Rb<sub>3</sub>NbSe<sub>4</sub> in Pnma
functional: derived from HSE06, and from the study of self-trapping (r2SCAN+rVV10, with the carrier's self-interaction removed)
calculated band gap E<sub>g</sub> less the depth of the STH state: 2.47 eV

MnZr<sub>3</sub>(P<sub>2</sub>O<sub>7</sub>)<sub>4</sub> in P1
functional: HSE06 hybrid DFT
calculated direct band gap: 3.46 eV

NpH3CPO5 in P-1
functional: r2SCAN+rVV10
bulk elastic modulus: 27 GPa

MgHfF<sub>6</sub> in Fm-3m
functional: r2SCAN meta-GGA
heat of formation: -4.00 eV atom⁻¹

Zr4NiZn in I422, (001) surface, no spin
functional: r2SCAN meta-GGA
work function Φ: 4.05 eV

Co2Si-type distrontium germanide, (0 1 1) facet
functional: r2SCAN meta-GGA
surface energy γ: 0.63 J/m²

Y<sub>2</sub>ZrO<sub>5</sub> in Pnma
functional: r2SCAN meta-GGA
heat of formation: -3.77 eV atom⁻¹

MgPd<sub>8</sub>Sb<sub>2</sub> in P4/mmm
functional: r2SCAN meta-GGA
heat of formation: -0.30 eV atom⁻¹

LaTh<sub>3</sub>S<sub>4</sub> in C2/m
functional: r2SCAN meta-GGA
remark: 99% if the elements aren't told apart
proportion of the equilibrium particle surface occupied by the dominant facet type: 66 %

mercuric telluride in F-43m, (2 1 0) facet
functional: r2SCAN meta-GGA
surface energy γ: 0.23 J/m²

Ag<sub>2</sub>Ga<sub>2</sub>TeS<sub>3</sub> in C2, neutral Ag monovacancy (VAg)
functional: r2SCAN+rVV10
change in total supercell magnetisation on introducing a vacancy: 0.00 Bohr magnetons

chalcopyrite silver indium telluride, spin-unpolarized
functional: r2SCAN+rVV10
ρ<sub>calc</sub>: 5.93 g/cm³
cohesive energy: 3.03 eV atom⁻¹
observed: AgInTe2 (I-42d): cohesive energy 2.68 eV per atom (mass spectrometry); AgInTe2 (chalcopyrite, I-42d): density 6.12 g/cm³ (X-ray)

TaNb<sub>2</sub>W<sub>2</sub> in Cmcm, Rb in dilute solid solution
functional: r2SCAN meta-GGA
dilute heat of solution of Rb: 7.40 eV
heat of solution of rubidium at its solubility limit: 7.40 eV
change in crystal volume on incorporating a single rubidium impurity: 10.3 Å³

Ca<sub>3</sub>Ni<sub>4</sub>Ge<sub>4</sub> in I-43m, (1 0 0) facet, spin-unpolarized
functional: r2SCAN meta-GGA
surface energy γ: 1.25 J/m²

Zr<sub>2</sub>Al<sub>3</sub>C<sub>4</sub> in P6<sub>3</sub>/mmc
functional: r2SCAN meta-GGA
ρ<sub>calc</sub>: 4.80 g/cm³
formation energy ΔE<sub>cp</sub> relative to the most competing phases: -8 meV per atom
cohesive energy: 6.46 eV atom⁻¹
electronic DOS g(E<sub>F</sub>): 0.10 per eV per atom
observed: Zr2Al3C4 (P63mc): density 4.73 g/cm³ (ceramic)

Bi<sub>2</sub>OSe<sub>2</sub> in P4/nmm, (0 0 1) facet
functional: r2SCAN+D4
valence band maximum below the vacuum level: 5.35 eV

Sr<sub>5</sub>Ga<sub>6</sub>O<sub>14</sub> in P2<sub>1</sub>/c
functional: r2SCAN+rVV10
G: 39 GPa
Young modulus: 105 GPa

YMnIr in Imma, (2 1 1) facet
functional: r2SCAN meta-GGA
surface energy γ: 1.64 J/m²

GdHfRh<sub>2</sub> in P4/mmm
functional: r2SCAN meta-GGA
ρ<sub>calc</sub>: 11.97 g/cm³
formation energy ΔE<sub>cp</sub> relative to the most competing phases: 7 meV per atom
cohesive energy: 6.19 eV atom⁻¹
electronic DOS g(E<sub>F</sub>): 0.68 per eV per atom

lead(II) selenide in Cmcm
functional: r2SCAN+rVV10
V/N: 28.4 Å³/atom
observed: PbSe (Fm-3m): volume 28.67 Å³/atom (298 K, diffraction)

Ta4NbV3 in Pmmm
functional: r2SCAN meta-GGA
total magnetic moment per atom: 0.00 μB/atom

Ca2CuGa in P21/m
functional: r2SCAN meta-GGA
V/N: 25.2 Å³/atom

AgAuI<sub>4</sub> in C2/c
functional: r2SCAN+rVV10
total magnetic moment per atom: 0.00 μB/atom

Hf<sub>4</sub>MnN<sub>2</sub> in Cmcm
functional: r2SCAN meta-GGA
total magnetic moment per atom: 0.00 μB/atom